Computed values

- SnSiO4 in Pc, +1% uniaxial strain along [010]: PET-MAD-S 1.6 (machine-learned potential) atomic volume 17.4 Å^3/atom
- CuAu-ordered GaAs0.5P0.5 in P-4m2: GGA-PBEsol atomic volume 21.3 Å^3/atom
- Ti6CN5 in C2/m: GGA-PBEsol atomic volume 9.4 Å^3/atom
- 2H-WSe2 in P63/mmc, at 1.5 GPa: MACE-MPA-0+D3(BJ) (machine-learned potential) atomic volume 20.1 Å^3/atom; vs measured: WSe2 (P63/mmc) at ambient pressure: volume 20.15 Å³/atom (diffraction)
- TiVO4 in Cmmm: GGA-PBEsol atomic volume 10.0 Å^3/atom
- HfAlN in Pmn21: GGA-PBEsol atomic volume 13.0 Å^3/atom
- K2CaH2Cl2 in P4/mmm: PBE+D3(BJ) atomic volume 25.9 Å^3/atom
- LaGa2 in P6/mmm, (0001)-plane biaxial strain: -0.75%: PET-OMat-S (machine-learned potential) atomic volume 23.9 Å^3/atom; vs measured: unstrained LaGa2 (P6/mmm): volume 23.79 Å³/atom (diffraction)
- LaScAl2O6 in Imm2, (010)-plane biaxial strain: +1.5%: PET-OMat-S+D3(BJ) (machine-learned potential) atomic volume 10.5 Å^3/atom
- NaOH in R3m: GGA-PBEsol atomic volume 10.0 Å^3/atom; vs measured: NaOH (P21/m): volume 10.98 Å³/atom (diffraction)
- ordered ZnS0.25Se0.5Te0.25 in Pmm2, ε_[100] = -1%, uniaxial: Stillinger-Weber (force field) atomic volume 23.5 Å^3/atom
- SiSn in C2/c, +1% biaxial strain in the (001) plane: MACE-MPA-0 (machine-learned potential) atomic volume 27.4 Å^3/atom
- monoclinic NiP2 in C2/c: PET-OMat-S (machine-learned potential) atomic volume 14.9 Å^3/atom; vs measured: volume 14.50 Å³/atom (diffraction)
- ordered Hf0.5Zr0.5O2 in P-4m2: GGA-PBE atomic volume 11.4 Å^3/atom
- Fe2AsBr in R-3m: PET-OMat-S (machine-learned potential) atomic volume 18.1 Å^3/atom
- zinc monoselenide (ZnSe): GGA-PBEsol atomic volume 23.0 Å^3/atom; vs measured: volume 22.76 Å³/atom (diffraction)
- ordered Sn0.0625Ge0.0625Si0.875 in P-42m, ε_[100] = -1.5%, uniaxial: GGA-PBEsol atomic volume 20.8 Å^3/atom
- ordered Mg1.5Zn1.5WN4 in Pm: SevenNet-l3i5 (machine-learned potential) atomic volume 13.0 Å^3/atom
- ordered W0.5Mo0.5CoAl2 in Pmm2: GGA-PBE (remark: not the ground state) atomic volume 13.9 Å^3/atom
- ordered Mg0.5Zn0.5Se0.25Te0.75 in Fmm2, ε_[100] = -1%, uniaxial: r²SCAN atomic volume 29.2 Å^3/atom
- SnSi3O8 in Fmm2: GGA-PBE atomic volume 20.3 Å^3/atom
- ZrAs in Fm-3m, +1% biaxial strain in the (001) plane: GGA-PBE atomic volume 20.7 Å^3/atom; vs measured: unstrained ZrAs (P63/mmc): volume 20.16 Å³/atom (diffraction)
- B20 RuGe in P213: GGA-PBE atomic volume 14.6 Å^3/atom
- ordered In0.5Ga0.5As in P3m1, (10-10)-plane biaxial strain: -2%: GGA-PBE atomic volume 26.0 Å^3/atom